Simulation summary

1. Ag4Au4Pd (space group I4/mmm), (100) face, t_film = 8.6 Å: r2SCAN meta-GGA WF 4.6 eV
2. Ag5La4Sr (space group P4/mmm), (110) face, t_film = 8.0 Å: DFT (PBEsol) (remark: doubtful: the cells may differ in a second way, such as a distortion that only some of them made, so their differences needn't come from the stated change) WF 3.0 eV
3. aluminum (space group I4/mmm), (110) face, t_film = 4.0 Å: AM05 WF 4.1 eV; vs experimental value: Al (fcc, Fm-3m): work function 4.3 eV ((110) face, ultraviolet photoemission)
4. I6Li2Pd, Li-site Mg in a sheet, 1-in-8 replacement: AM05 (remark: doubtful: a missing or small moment may come from starting with too little spin, or none) WF 5.4 eV
5. TiNb2Ru3 (space group P-3m1), (11-20) surface, 8.8 Å film: HSE06 hybrid DFT WF 4.6 eV
6. BaSr3Pd (space group Cmc21), (110) surface, 22.2 Å film: vdW-DF3-opt2 WF 2.6 eV
7. Au3Y4Zn (space group P4/mmm), (110) face, t_film = 7.5 Å: HSE12s WF 3.4 eV
8. Mo5V4 (space group I4/mmm), (100) face, t_film = 9.1 Å: HSE06 hybrid DFT WF 3.6 eV
9. AlSb2Ti8 (space group C2/m), (110) face, t_film = 11.8 Å: r2SCAN meta-GGA WF 3.7 eV
10. C2Hf2NZr (space group P3m1), (11-20) face, t_film = 6.5 Å: r²SCAN+SOC WF 3.1 eV
11. PtPd4 (space group I4/m), (110) surface, 13.0 Å film: DFT (PBEsol) WF 4.9 eV
12. AsCu3Se4 (space group Pmn21), (010) face, t_film = 13.4 Å: HSE06 hybrid DFT WF 5.8 eV